Calculated properties

When an ultrathin sheet of SnMoS₄ (strained +0.8% along both in-plane axes) is calculated with HSE12s, the calculated band gap is 0.18 eV.
We ran DFT-PBEsol on V₄PbC₂As (P6̄m2) and found that its density of states within about 0.2 eV of the Fermi level is 0.685 states/eV per atom, its shear modulus (Hill average) is 93.47 GPa, its Young's modulus (Hill average) is 238.4 GPa, its elastic constant C11 is 305.0 GPa, its elastic constant C12 is 107.4 GPa and its elastic constant C13 is 121.0 GPa.
When cinnabar-type HgSe (P3221) (+2.4% shear strain between [11-20] and [1-100]) is calculated with TASK, the hole mass (harmonic mean over directions) is 0.948 m_e and the median energy of the optical transitions is 4.366 eV. Experimentally, unstrained HgSe (zinc blende, F-43m) has a hole mass of 0.78 m_e.
We ran SCAN on ilmenite-type CuVO₃ (R3̄) and found that its calculated band gap is 0.70 eV.
We ran rev-vdW-DF2 on Mo₂V₂STe₇ (P3m1) and found that its net moment is 0.13 μB per atom.
We ran DFT-r2SCAN on Mn₃STe₂ (P3m1) (using the Zn₃STe₂ cell parameters) and found that its density of states within about 0.4 eV of the Fermi level is 0.378 states/eV per atom, its spin polarisation near the Fermi level is -72.59 % and its largest spin moment on one atom is 4.449 μB.
We ran DFT-PBEsol on Ba₂PbBi₂ (Ibam) and found that its volume is 41.7 Å³ per atom.
When PbSn₂ZnS₄ (P2/m) is calculated with DFT-r2SCAN, the volume is 23.1 Å³ per atom.
When Ta₇Cr (I4/mmm) is calculated with HSE12s, the volume is 17.3 Å³ per atom.
We ran MS-PBEl on Cu3Ni (P63/mmc) and found that its density of states within about 0.2 eV of the Fermi level is 0.494 states/eV per atom.
We ran rev-vdW-DF2 on ZrTiSnSe₆ (P3m1) and found that its volume is 24.4 Å³ per atom.
When CaH₂Te₂ (P3̄m1) is calculated with DFT (LDA), the lowest optical phonon at the zone centre (negative if imaginary) is -45.08 cm⁻¹.
We ran DFT-PBEsol on Zn₃MgS₄ (Cmmm) and found that its energy of formation is -0.77 eV per atom.
We ran DFT-r2SCAN on Mg₂Y₃Al (P3̄m1) and found that its bulk modulus is 52 GPa.
When MoWTiHf2N5 (Imm2) is calculated with BEEF-vdW (remark: doubtful: it includes the strain energy of another functional's geometry), the energy of formation is -0.96 eV per atom.
When C₅FeO₅ (C2/c) (at 6 GPa) is calculated with DFT (LDA), the calculated smallest direct gap is 3.392 eV.
When 1T-PtS₂ (biaxial ε_∥ = +2%, (101̄0) plane) is calculated with LMBJ, the calculated smallest direct gap is 1.438 eV.
When TiFeSb (P63mc) is calculated with DFT-r2SCAN (remark: doubtful), the density of states within about 0.2 eV of the Fermi level is 0.587 states/eV per atom, the spin polarisation near the Fermi level is -36.73 % and the largest spin moment on one atom is 2.169 μB.
We ran CHGNet 0.3.0 (machine-learned potential) on BaCoNi₃O₈ (R3̄m) and found that its volume is 13.5 Å³ per atom.
When Hf₂Co₆C (Fm3̄m) is calculated with vdW-DF-cx, the calculated band gap is 0.00 eV.
When γ-TeO2 (P212121) (+1% uniaxial strain along [001]) is calculated with SG4, the volume is 15.2 Å³ per atom. Measurements on unstrained TeO2 (P212121) find a volume of 15.23 Å³/atom (diffraction).
When Zr₂PtS₆ (P3̄1m) (biaxial ε_∥ = -1%, (0001) plane) is calculated with M06-2X, the calculated band gap is 4.24 eV.
When CuFeNi4 (Pmmm) is calculated with MACE-MPA-0 (machine-learned potential), the volume is 11.3 Å³ per atom.
When NpAu2Si2 (I4/mmm) is calculated with MACE-MPA-0 (machine-learned potential), the energy of formation is -0.21 eV per atom.
When Y₃As₂ (R3̄m) is calculated with DFT (LDA), the lowest optical phonon at the zone centre (negative if imaginary) is 82.04 cm⁻¹.
When Cr₅Ge (Cmmm) is calculated with SevenNet-l3i5 (machine-learned potential), the bulk modulus is 197 GPa.
When UPt₂Sn (P6₃/mmc) (biaxial ε_∥ = +0.8%, (0001) plane) is calculated with DFT-HSE06, the net moment is 0.53 μB per atom.
When NpI₃ (P6₃/m) is calculated with DFT-r2SCAN (remark: doubtful), the hole mass (harmonic mean over directions) is 4.363 m_e.
When TiSnPt2S8 (C2/m) (-0.8% uniaxial strain along [001]) is calculated with DFT-PBEsol, the energy relative to the unstrained cell is 0.328 meV/atom and the uniaxial stress, positive in tension is -0.560 GPa.
We ran SevenNet-l3i5 (machine-learned potential) on Pt₂NiSn (P4/mmm) and found that its lowest optical phonon at the zone centre (negative if imaginary) is 54.03 cm⁻¹.
We ran DFT-r2SCAN on La₂MoO₆ (I4̄2m) (at 12 GPa) and found that its lattice constant a is 4.106 Å, its lattice constant c is 16.08 Å, its density is 5.754 g/cm³, its mean distance to the nearest neighbour is 2.018 Å, its shortest distance from O to its first shell of neighbours is 1.752 Å and its longest distance from O to its first shell of neighbours is 2.351 Å. As measured, La2MoO6 (I-42m) at ambient pressure has a = 4.089, c = 15.99 Å (diffraction).
We ran DFT-r2SCAN on RhCo₅ (P6̄2m) and found that its elastic constant C13 is 141.8 GPa, its elastic constant C33 is 419.1 GPa, its elastic constant C44 is 90.60 GPa, its largest spin moment on one atom is 1.936 μB, its Poisson's ratio (Hill average) is 0.331 and its longitudinal speed of sound in a polycrystal is 6.006 km/s.